triclinic Al8Fe9In4 (space group P1, triclinic) (+2.25% (100) biaxial strain) was studied in DFT (PBEsol), where its cell parameter a equals 6.243 Å, its b-axis lattice constant equals 6.634 Å, its cell parameter along the c axis equals 8.115 Å, its crystal density equals 6.333 g/cc, its nearest-neighbor distance averaged over all atoms equals 2.483 Å and its minimum distance from In to its nearest neighbors equals 2.556 Å. When GeHfPt (Pnma) is measured, a = 6.604, b = 3.952, c = 7.63 Å (X-ray diffraction, on the paper's own axes). orthorhombic GeHfPt (space group Pnma, orthorhombic) was studied in DFT (r2SCAN), where its cell parameter a equals 6.620 Å, its b-axis lattice constant equals 3.961 Å, its cell parameter along the c axis equals 7.656 Å, its crystal density equals 14.76 g/cc, its nearest-neighbor distance averaged over all atoms equals 2.585 Å and its shortest Pt–X distance (X any atom) equals 2.503 Å. In the lab, AuCl4Rb (C2/c) shows b = 5.902 Å (crystal structure determination, on the paper's own axes) and a density of 4.02 g/cm³ (pycnometry). Within DFT (r2SCAN), monoclinic AuCl4Rb (space group C2/c, monoclinic) is found to have a cell parameter a of 12.39 Å, a b-axis lattice constant of 5.873 Å, a cell parameter along the c axis of 9.951 Å, a crystal density of 3.966 g/cc, a nearest-neighbor distance averaged over all atoms of 2.487 Å and an angle β between the conventional lattice vectors a and c of 101.2 deg. Measurements on AlCr2 (I4/mmm) find a density of 5.633 g/cm³ (X-ray). Within DFT (PBEsol), trigonal AlCr2 (space group P-3m1, trigonal) (magnetic ordering: UUD) is found to have a cell parameter a of 4.058 Å, a cell parameter along the c axis of 2.525 Å, a crystal density of 6.040 g/cc and a nearest-neighbor distance averaged over all atoms of 2.450 Å. Experiment gives unstrained Cu2O2Sr (I41/amd) a = 5.469, c = 9.826 Å (powder) and a density of 5.54 g/cm³ (single crystal, X-ray density, X-ray diffraction). Within hybrid DFT (HSE06), tetragonal Cu2O2Sr (space group I41/amd, tetragonal) (+0.75% strain applied along the [110] axis) is found to have a cell parameter a of 5.513 Å, a cell parameter along the c axis of 9.818 Å, a crystal density of 5.492 g/cc, a nearest-neighbor distance averaged over all atoms of 1.967 Å, a minimum distance from O to its nearest neighbors of 1.846 Å and a longest O bond length in the first coordination shell of 1.846 Å. Within DFT (r2SCAN), triclinic Cd2Hg4S3Se3 (space group P1, triclinic) is found to have a cell parameter a of 7.401 Å, a b-axis lattice constant of 7.401 Å, a cell parameter along the c axis of 7.409 Å, a crystal density of 6.817 g/cc, a nearest-neighbor distance averaged over all atoms of 2.583 Å and a minimum distance from Se to its nearest neighbors of 2.646 Å. Within DFT (r2SCAN), tetragonal FeGa4Sc2Sn2 (space group I4/mmm, tetragonal) (-0.75% (001) biaxial strain) is found to have a cell parameter a of 4.190 Å, a cell parameter along the c axis of 19.16 Å, a crystal density of 6.539 g/cc, a nearest-neighbor distance averaged over all atoms of 2.645 Å, a minimum distance from Ga to its nearest neighbors of 2.442 Å and a longest Ga bond length in the first coordination shell of 3.036 Å. tetragonal GeSi2Ti5 (space group I4/mcm, tetragonal) was studied in DFT (r2SCAN), where its cell parameter a equals 6.572 Å, its cell parameter along the c axis equals 11.51 Å, its crystal density equals 4.920 g/cc and its nearest-neighbor distance averaged over all atoms equals 2.558 Å. Within rev-vdW-DF2, trigonal Br2GeLa2 (space group P-3m1, trigonal) is found to have a cell parameter a of 4.401 Å, a cell parameter along the c axis of 9.862 Å, a crystal density of 5.123 g/cc and a nearest-neighbor distance averaged over all atoms of 3.070 Å. mu-Co7Nb6 (under 15 GPa pressure) was studied in DFT (r2SCAN), where its cell parameter a equals 4.768 Å, its cell parameter along the c axis equals 25.23 Å, its crystal density equals 9.729 g/cc, its nearest-neighbor distance averaged over all atoms equals 2.462 Å, its minimum distance from Co to its nearest neighbors equals 2.343 Å and its longest Co bond length in the first coordination shell equals 2.867 Å. Within DFT (r2SCAN), rhombohedral Al3Ga4P3Sb4 (space group R3m, rhombohedral) (-1.6% (0001) biaxial strain) is found to have a cell parameter a of 4.081 Å, a cell parameter along the c axis of 71.75 Å, a crystal density of 4.524 g/cc, a nearest-neighbor distance averaged over all atoms of 2.459 Å, a minimum distance from Sb to its nearest neighbors of 2.565 Å and a longest Sb bond length in the first coordination shell of 2.674 Å. rhombohedral CN4Nb5 (space group R-3m, rhombohedral) (under 3 GPa pressure) was studied in DFT (r2SCAN), where its cell parameter a equals 3.123 Å, its cell parameter along the c axis equals 38.24 Å, its crystal density equals 8.212 g/cc, its nearest-neighbor distance averaged over all atoms equals 2.189 Å, its minimum distance from N to its nearest neighbors equals 2.185 Å and its longest N bond length in the first coordination shell equals 2.277 Å.